Simulation summary

Compound; Symmetry; experiment; Method; Calculated band gap [eV]
Ba3Ca2Si2N6; C2/c; -; r2SCAN meta-GGA; 1.99
Li2GeO3; Cmc21; optical gap = 6.0 eV; HSE06+D3; 5.84
SrV4O10; P-1; -; r²SCAN+rVV10; 0.62
MoN16S15F48; Cm; -; HSE06+D3; 5.56
NbCd7Sn8Sb8As8; P1; -; HSE06 hybrid DFT; 0.00
tetragonal BiOBr; -; band gap = 2.7 eV (matlockite, approximate value); HSE06 hybrid DFT; 3.04
alpha-GaO(OH); Pnma; GaO(OH) (Pnma): band gap = 4.9 eV (nanostructure, UV-vis absorption); HSE06 hybrid DFT; 5.46
CaBi4O8; P-1; -; DD-r²SCANH with spin-orbit coupling; 2.17
α-quartz-type GaAsO4; P3121; -; an optimally tuned hybrid with spin-orbit coupling; 6.88
La7Cu16FeO32; C2; -; r²SCANh; 1.16
CuMgInTe3; Cm; -; HSE06 hybrid DFT; 1.38
Zn8PdAl15O32; C2/m; -; r²SCANh; 1.90